Simulation summary

HSE predicts that InGa₂AlP₄ (P4̄2m) (under biaxial strain of +1% in the (001) plane) has a calculated direct band gap of 2.099 eV.
r²SCAN predicts that CaRh2O6 (P-31m) (remark: doubtful) has an isotropic shear modulus μ (Hill approximation) of 30.14 GPa, an E_Hill of 82.85 GPa, a C11 of 196.5 GPa, a C12 of 152.6 GPa, a C13 of 75.18 GPa and a C33 of 104.0 GPa.
r²SCAN predicts that SiSn (P3m1) (under biaxial strain of +1.2% in the (101̄0) plane) has a V/N of 27.6 Å^3/atom.
WC gives ZrIrCoAl (F4̄3m) (under biaxial strain of -1.2% in the (001) plane) a mean density of states in a window of roughly ±0.2 eV centred on E_F of 0.386 states/eV per atom, a Fermi velocity averaged over the Fermi surface of 3.571 10⁵ m/s, a spin polarization near the Fermi level of 57.74 % and a max. atomic spin moment m_s of 0.940 μB.
GGA-PBEsol predicts that Hg3SSe2 (I-4m2) has a V/N of 27.6 Å^3/atom.
HSE predicts that Zr₃RuAl₃Sn₂ (P6̄2m) has a mean density of states in a window of roughly ±0.2 eV centred on E_F of 0.420 states/eV per atom.
HSE12s predicts that RhSn₂ (I4/mcm) (under biaxial strain of +3% in the (110) plane) (remark: without LO-TO splitting) has a highest phonon wavenumber at q = 0 (without LO–TO splitting) of 209 1/cm.
GGA-PBEsol predicts that GaAl₂BSb₄ (Pmm2) has a formation energy per atom of 0.10 eV atom⁻¹.
WC predicts that MgZrIrCo (F-43m) (+1.5% biaxial strain in the (110) plane) has a mean density of states in a window of roughly ±0.2 eV centred on E_F of 0.369 states/eV per atom and a Fermi velocity averaged over the Fermi surface of 3.244 10⁵ m/s.
SOGGA predicts that trigonal BaSi2 (P-3m1) (+1.5% biaxial strain in the (10-10) plane, other dimensions held) (remark: without LO-TO splitting) has a highest phonon wavenumber at q = 0 (without LO–TO splitting) of 416 1/cm. In the lab, BaSi2 (orthorhombic, Pnma) shows a highest zone-centre phonon of 486 cm⁻¹ (film, Raman microscopy).
GGA-PBEsol predicts that NbNi₄ (I4/m) has a formation energy per atom of -0.23 eV atom⁻¹.
GGA-PBEsol gives BaCuSbSe₃ (P2₁/m) a bulk modulus B of 44 GPa.
PET-OMAD-S (machine-learned potential) gives NbVCu₂Ge₄ (P4mm) an isotropic shear modulus μ (Hill approximation) of 73.57 GPa, an E_Hill of 187.9 GPa, a C11 of 220.4 GPa, a C12 of 129.1 GPa, a C13 of 92.51 GPa and a C33 of 204.3 GPa.
r²SCAN predicts that La₂PtNiN (P4/mmm) has a lattice parameter along the a axis of 5.168 Å, a c of 3.684 Å, a crystal density of 9.208 g/cc and a ⟨d_NN⟩ of 2.405 Å.
r²SCAN predicts that CaMg2La (Fm-3m) has a C44 of 31.09 GPa, an isotropic Poisson ratio (VRH) of 0.240, an isotropic aggregate V_P of 4.354 km s⁻¹, a polycrystalline transverse sound velocity of 2.545 km s⁻¹ and a Debye temperature from elastic constants of 266.4 K.
r2SCAN+SOC gives HfPt2Zn (P4/mmm) (remark: doubtful) a Fermi velocity averaged over the Fermi surface of 4.522 10⁵ m/s.
PET-MAD-S 1.6 (machine-learned potential) gives BaLa₃Al₈ (P3m1) a C44 of 37.43 GPa, an isotropic Poisson ratio (VRH) of 0.242, an isotropic aggregate V_P of 4.457 km s⁻¹, a polycrystalline transverse sound velocity of 2.602 km s⁻¹ and a Debye temperature from elastic constants of 301.4 K.
HSE gives Pb5SSe4 (C2/m) a calculated direct band gap of 0.793 eV.
r2SCAN+rVV10 gives anhydrous copper nitroprusside (FeCuC₅N₆O) (under biaxial strain of +1.2% in the (001) plane) a net spin moment of 0.07 μ_B/atom.
PET-MAD-S 1.6 (machine-learned potential) gives SrRu2Ga3 (P6/mmm) an isotropic shear modulus μ (Hill approximation) of 59.05 GPa, an E_Hill of 150.1 GPa, a C11 of 153.1 GPa, a C12 of 57.81 GPa, a C13 of 87.67 GPa and a C33 of 256.0 GPa.
LDA gives TiSi₄C₅ (Imm2) a calculated direct band gap of 1.208 eV.
HSE gives HfPtCuZn (F4̄3m) a wavenumber of the lowest-lying optical phonon at the Brillouin zone centre (negative if imaginary) of 91.78 1/cm.
optB88-vdW predicts that SrAg₂S₂ (P3̄m1) has a V/N of 22.4 Å^3/atom.
SevenNet-l3i5 (machine-learned potential) gives Rb2MgGeO4 (I-4) a C44 of 26.29 GPa, a highest Γ-point phonon frequency of the simulation cell of 756.9 1/cm, an isotropic Poisson ratio (VRH) of 0.315, an isotropic aggregate V_P of 4.623 km s⁻¹, a polycrystalline transverse sound velocity of 2.404 km s⁻¹ and a Debye temperature from elastic constants of 309.2 K.